DFT results

HSE run on ordered PbSe0.5Te0.5 (space group Pm, #6), Sb replacing Te (site 2 of 3), 1/6 substitution finished: calculated widest gap in the density of states around EF = 0.686 eV, calculated HOMO-LUMO energy gap ΔEHL = 0.000 eV; vs experimental value: undoped PbSe0.5Te0.5 (alloy, Fm-3m): band gap = 0.3 eV (300 K, optical gap)
DD-RSH-CAM run on RbAuCl4 (rubidium tetrachloroaurate) (space group C2/c, #15), neutral vacancy on the Cl sublattice (2-fold site), 36 atoms/cell finished: calculated widest gap in the density of states around EF = 3.805 eV, calculated HOMO-LUMO energy gap ΔEHL = 3.805 eV, net magnetic moment of the simulation cell (spin only) = 1 μ_B, maximum local spin moment = 0.420 μ_B; vs experimental value: undoped RbAuCl4 (layered ABX4 type, monoclinic, C2/c): optical gap = 2.37 eV (powder absorption spectroscopy)
HSE run on BaWO4 (barium tungstate) (space group C2/c, #15), S replacing O, 1/16 substitution finished: calculated widest gap in the density of states around EF = 4.749 eV, calculated HOMO-LUMO energy gap ΔEHL = 4.749 eV
HLE16 run on chalcopyrite magnesium silicon arsenide (space group I-42d, #122), Pd replacing Mg, 1/16 substitution finished: calculated widest gap in the density of states around EF = 1.074 eV, calculated HOMO-LUMO energy gap ΔEHL = 0.591 eV; vs experimental value: undoped MgSiAs2 (I-42d): optical gap = 1.83 eV (at an unstated temperature)